We ran DFT-PBEsol on Ba₂MgAu (Amm2) and found that its bulk elastic modulus is 21 GPa. We ran DFT-PBEsol on Cd₂Zn₂SeTe₃ (P3m1) and found that its second-order elastic constant C44 is 13.96 GPa, its isotropic Poisson ratio (VRH) is 0.338, its longitudinal sound speed in the polycrystalline material is 3.446 km s⁻¹, its transverse sound velocity v_t of the polycrystalline aggregate is 1.705 km s⁻¹ and its θ_D from elastic constants is 184.3 K. We ran BLYP on InGa₂Bi₃ (I4̄m2) (on the lattice of InGa2Sb3) and found that its density of states N(E) averaged over approximately E_F ± 0.2 eV is 0.120 states/eV per atom. Experimentally, CdSe (P63mc) has a volume of 28.05 Å³/atom (diffraction). When zinc-blende CdSe is calculated with SevenNet-0 (machine-learned potential), the average volume per atom is 30.0 Å³/atom. We ran DFT (r2SCAN) on Ca2LaRuO6 (P-1) (remark: not the ground state) and found that its ρ is 4.976 g/cm^3, its nearest-neighbor distance averaged over all atoms is 2.071 Å, its unit-cell edge length a is 5.619 Å, its b is 5.778 Å, its cell parameter along the c axis is 5.785 Å and its average Ca-site bond length (12 nearest neighbors) is 2.915 Å. When La3TlIn (Imm2) is calculated with DFT (r2SCAN), the average volume per atom is 32.7 Å³/atom. When HfIr₂Ga (I4/mmm) (-2.4% biaxial strain in the (001) plane) is calculated with DFT (r2SCAN), the average volume per atom is 15.2 Å³/atom. We ran vdW-DF2 on ordered WSi₀.₅Ge₀.₅ (P2/m) and found that its density of states N(E) averaged over approximately E_F ± 0.2 eV is 0.792 states/eV per atom and its Fermi velocity averaged over the Fermi surface is 5.073 10⁵ m/s. We ran DFT-PBEsol on EuBi₂O₄I (P4/mmm) and found that its formation enthalpy is -1.83 eV per atom. When Zr8LiPdAg2 (I4/mmm) is calculated with SCAN, the density of states N(E) averaged over approximately E_F ± 0.4 eV is 0.685 states/eV per atom. When Cs₂Ca₂AsSb (P4mm) is calculated with PET-OMAD-S (machine-learned potential), the lowest optical phonon frequency at Γ (imaginary shown as negative) is 40.55 1/cm, the directionally averaged lattice thermal conductivity κ_L at 300 K is 0.936 W/m-K, the basal-plane (⊥ c) lattice thermal conductivity at T = 300 K is 1.179 W/m-K, the lattice thermal conductivity κ_L along c at 300 K is 0.450 W/m-K and the average lattice thermal conductivity of the isotopically pure crystal at 300 K is 0.948 W/m-K. In experiments on GaN (2H, P63mc), the band gap is 3.39 eV (direct). We ran AM05 on GaN (R3m) and found that its calculated VBM–CBM gap is 1.88 eV. When ScZnGaGe (Pmmm) is calculated with DFT (r2SCAN), the formation enthalpy is -0.45 eV per atom. We ran hybrid DFT (HSE06) on Mg₂Ag₂Ga₂SeS₅ (P1) and found that its frequency of the highest optical mode at Γ in the computed cell is 393.0 1/cm and its E_mix (ref. MgAgGaSe₃ and MgAgGaS₃, both Cm) is -4.540 meV per atom. We ran r2SCAN+D3(BJ)+SOC on Ti₂RuMoN₂ (Imm2) and found that its average volume per atom is 11.4 Å³/atom. When LiAgSc₂Se₃Te (P1) is calculated with PBE0, the calculated direct gap E_g,dir is 3.560 eV. We ran DFT (r2SCAN) on Sr₄ZnCdP₂As₂ (Pm) and found that its unit-cell edge length a is 7.672 Å, its b is 4.272 Å, its cell parameter along the c axis is 9.218 Å, its ρ is 4.247 g/cm^3, its nearest-neighbor distance averaged over all atoms is 2.652 Å and its β (conventional cell) is 106.7 deg. When In₄P₂AsSb (P4̄2m) is calculated with DFT-PBEsol, the average volume per atom is 28.3 Å³/atom. When CsCaSb (P4/nmm) is calculated with DFT (LDA), the calculated VBM–CBM gap is 1.66 eV. We ran MACE-MPA-0 (machine-learned potential) on TiMo₂Mn (F4̄3m) (on the lattice of WMo2Mn) and found that its lowest optical phonon frequency at Γ (imaginary shown as negative) is 181.5 1/cm. When LaZnSi (P6₃/mmc) is calculated with DFT-PBEsol, the lowest optical phonon frequency at Γ (imaginary shown as negative) is 102.4 1/cm, the ρ_ph(300 K) in the ab plane is 42.68 micro-ohm cm, the c-axis electron-phonon resistivity at 300 K is 74.28 micro-ohm cm, the total EPC strength λ is 0.468 and the electronic mean free path ℓ at 300 K is 3.425 nm. When C15 TaCr₂ (+2.25% biaxial strain in the (111) plane) is calculated with optB88-vdW (remark: without LO-TO splitting), the highest-frequency Γ mode without LO–TO splitting is 393 1/cm. When ZrWS₄ (Cm) is calculated with optB86b-vdW, the density of states N(E) averaged over approximately E_F ± 0.2 eV is 0.564 states/eV per atom. When LiCuO (I4/mmm) is calculated with r2SCAN+D3(BJ), the calculated VBM–CBM gap is 1.44 eV. We ran rVV10 on PoCl (C2/m) and found that its formation enthalpy is -0.55 eV per atom. When Mo2IrRh (Pmm2) is calculated with DFT-PBEsol, the isotropic Poisson ratio (VRH) is 0.272, the longitudinal sound speed in the polycrystalline material is 6.234 km s⁻¹, the transverse sound velocity v_t of the polycrystalline aggregate is 3.489 km s⁻¹ and the θ_D from elastic constants is 475.3 K. When Ag2GeTe2Se (Cmc21) is calculated with MACE-MPA-0 (machine-learned potential), the formation enthalpy is -0.14 eV per atom. When LaAgAl₆ (P4/mmm) is calculated with r2SCAN+SOC, the formation enthalpy is -0.27 eV per atom. When HfS2 (R-3m) is calculated with TASK, the calculated direct gap E_g,dir is 2.862 eV. We ran DFT (LDA) on PtRh₂Zn (Cmmm) (remark: doubtful: it includes the strain energy of another functional's geometry) and found that its formation enthalpy is -0.21 eV per atom. When BaRuTe (P6̄m2) is calculated with N12, the density of states N(E) averaged over approximately E_F ± 0.2 eV is 1.148 states/eV per atom, the direction-averaged Drude plasma frequency is 4.302 eV, the free-carrier plasma energy in the ab plane is 5.229 eV, the ħω_p,c is 0.922 eV, the direction-averaged ρλ is 12.10 10⁻¹⁶ Ω m² and the product of resistivity and electron mean free path in the ab plane is 8.233 10⁻¹⁶ Ω m². We ran TPSS on Ba3Sr (P4/mmm) and found that its calculated VBM–CBM gap is 0.00 eV.